a Pourbaix diagram (r2SCAN, with tabulated energies of ions and oxides) gives NaOH (sodium hydroxide) (Cmcm) (pH: 7) a driving force to decompose in water at pH 7 and 1.23 V of 0.40 eV per atom, a share of its atoms other than O and H that dissolve or leave as gas at pH 7 and 1.23 V of 100 % and a volume of the solids with oxygen that it turns into at pH 7 and 1.23 V, over its own of 0.0.
a Pourbaix diagram (r2SCAN+U, with tabulated energies of ions and oxides) predicts that Lu4Fe3O12 (C2) (pH: 7) has a driving force to decompose in water at pH 7 and 1.23 V of 0.16 eV per atom, a share of its atoms other than O and H that dissolve or leave as gas at pH 7 and 1.23 V of 57 % and a volume of the solids with oxygen that it turns into at pH 7 and 1.23 V, over its own of 0.3.
a Pourbaix diagram (r2SCAN+rVV10, with tabulated energies of ions and oxides) predicts that EuBi2O4Cl (P4/mmm) (pH: 7) has a driving force to decompose in water at pH 7 and 1.23 V of 0.00 eV per atom, a share of its atoms other than O and H that dissolve or leave as gas at pH 7 and 1.23 V of 0.0 % and a volume of the solids with oxygen that it turns into at pH 7 and 1.23 V, over its own of 0.0.
a Pourbaix diagram (r2SCAN+D4, with tabulated energies of ions and oxides) gives (P3N3Br2Cl4)(Br2) (Cm) (pH: 7) a driving force to decompose in water at pH 7 and 1.23 V of 2.12 eV per atom, a share of its atoms other than O and H that dissolve or leave as gas at pH 7 and 1.23 V of 100 % and a volume of the solids with oxygen that it turns into at pH 7 and 1.23 V, over its own of 0.0.